According to MACE-MPA-0 (machine-learned potential), ZrTiSe4 in P-4m2 has an average volume per atom of 23 Å^3/atom. When ZrTiSe4 (P2/m) is measured, the volume is 23.13 Å³/atom (diffraction).
At the PET-OMat-S (machine-learned potential) level, BaGa2As2 in P2_1/c (+1.2% biaxial strain in the (001) plane) shows an average volume per atom of 27 Å^3/atom. In experiments on unstrained BaGa2As2 (P21/c), the volume is 25.62 Å³/atom (200 K, diffraction).
At the MACE-MPA-0 (machine-learned potential) level, AlCl3 in Pm-3m shows an average volume per atom of 26 Å^3/atom. Experiment gives AlCl3 (C2/m) a volume of 22.09 Å³/atom (diffraction).
At the GGA-PBE level, C54 TiSi2 in Fddd (+1% biaxial strain in the (001) plane) shows an average volume per atom of 14 Å^3/atom. In the lab, unstrained TiSi2 (Fddd) shows a volume of 14.14 Å³/atom (diffraction).
According to PBEsol+D3, SnS2 in I-42d has an average volume per atom of 26 Å^3/atom.
At the GGA-PBEsol level, YBi2O4Cl in P4/mmm (+2.25% uniaxial strain along [001]) shows an average volume per atom of 17 Å^3/atom. Experimentally, unstrained YBi2O4Cl (P4/mmm) has a volume of 16.46 Å³/atom (diffraction).
According to GGA-PBEsol, ZnCr2O4 in I4_1/amd (+2.25% biaxial strain in the (001) plane) has an average volume per atom of 10 Å^3/atom. In experiments on unstrained ZnCr2O4 (Fd-3m), the volume is 10.32 Å³/atom (298 K, diffraction).
At the PET-MAD-S 1.6 (machine-learned potential) level, cubic BaTiO3 in Pm-3m (-1% uniaxial strain along [111]) shows an average volume per atom of 13 Å^3/atom. Experimentally, unstrained BaTiO3 (Pm-3m) has a volume of 13.14 Å³/atom (298 K, diffraction).
At the PET-OMat-S (machine-learned potential) level, LiMg2 in P-3m1 shows an average volume per atom of 22 Å^3/atom.
At the rigid-ion Morse (force field) level, Sn3GeO8 in Immm (-1.5% uniaxial strain along [010]) shows an average volume per atom of 11 Å^3/atom.
According to GGA-PBEsol, PtPd2NiSi4 in Pm (-1.5% biaxial strain in the (001) plane) has an average volume per atom of 14 Å^3/atom.
At the PET-OMat-S (machine-learned potential) level, Nb3V2N5 in I4/mmm (-1% biaxial strain in the (001) plane) shows an average volume per atom of 10 Å^3/atom.